First-principles data

Calculations on Ta4C3N (#221) with r2SCAN meta-GGA yield a B0 of 344 GPa.

With r2SCAN+rVV10, we obtain for La3AlCl3 (#221) a B0 of 47 GPa.

Calculations on HoPt8 (#139) with r2SCAN meta-GGA yield a B0 of 232 GPa.

With r2SCAN meta-GGA, we obtain for BaAu3Bi3 (P63/m) a B0 of 48 GPa.

With r2SCAN meta-GGA, we obtain for Ni47Cu16Sn (#139) a B0 of 202 GPa.

With r2SCAN meta-GGA, we obtain for Sm2(CN2)3 (C2/m) a B0 of 104 GPa.

With r2SCAN meta-GGA, we obtain for Hf3Fe8Sn (#160) a B0 of 157 GPa.

Calculations on LaNi4Zn8 (I4/mmm) with r2SCAN meta-GGA yield a B0 of 116 GPa.

With r2SCAN meta-GGA, we obtain for La6ZnSi2 (#71) a B0 of 37 GPa.

With r2SCAN meta-GGA, we obtain for NiCu5 (P-3m1) a B0 of 174 GPa.

Calculations on Nb2PdIn (#51) with r2SCAN meta-GGA yield a B0 of 153 GPa.

With r2SCAN meta-GGA, we obtain for orthorhombic BaBr2 a B0 of 27 GPa. In the lab, it shows a bulk modulus of 38.6 GPa.

With r2SCAN+rVV10, we obtain for HgZnSn2Sb4 (#82) a B0 of 48 GPa.

Calculations on La3TlO (#221) with r2SCAN+rVV10 yield a B0 of 74 GPa.

Calculations on Sr4Sn11WO16 (#1) with r2SCAN meta-GGA yield a B0 of 37 GPa.

Calculations on Y4Ge3 (#220) with r2SCAN+rVV10 yield a B0 of 74 GPa.

With r2SCAN+rVV10, we obtain for Y2Te5 (Cmcm) a B0 of 50 GPa.

With r2SCAN meta-GGA, we obtain for MnFe6Al5 (Cmmm) a B0 of 96 GPa.

Calculations on ordered Mg0.8Cd0.2Te (#82) with r2SCAN meta-GGA yield a B0 of 38 GPa.

With r2SCAN meta-GGA, we obtain for Ti3Ru4Si (#123) a B0 of 246 GPa.

Calculations on zincblende HgTe with DFT (PBEsol) yield a B0 of 42 GPa. When it is measured, the bulk modulus is 43 GPa (zincblende).

Calculations on AuHg4I2 (#139) with r2SCAN+rVV10 yield a B0 of 33 GPa.

Calculations on CaAu2Cd5 (#71) with r2SCAN meta-GGA yield a B0 of 60 GPa.

Calculations on Zn5Al7 (#25) with r2SCAN meta-GGA yield a B0 of 90 GPa.

With r2SCAN meta-GGA, we obtain for RbSc3S4 (#194) a B0 of 71 GPa.

With r2SCAN+rVV10, we obtain for Ca4Al2Si2O11 (C2) a B0 of 158 GPa.

With r2SCAN meta-GGA, we obtain for CrGe2 (#180) (no spin) a B0 of 160 GPa.

Calculations on Sc3IrO (#63) with r2SCAN+rVV10 yield a B0 of 136 GPa.

With r2SCAN meta-GGA, we obtain for MgTi3N4 (#139) a B0 of 267 GPa.

With r2SCAN+rVV10, we obtain for AsS (#60) a B0 of 24 GPa. In experiments on AsS (P21/c), the bulk modulus is 8.1 GPa (energy-dispersive X-ray diffraction).

With r2SCAN+rVV10, we obtain for Bi3SeS3 (P21/m) a B0 of 44 GPa.

With r2SCAN meta-GGA, we obtain for RbAs (#19) a B0 of 16 GPa.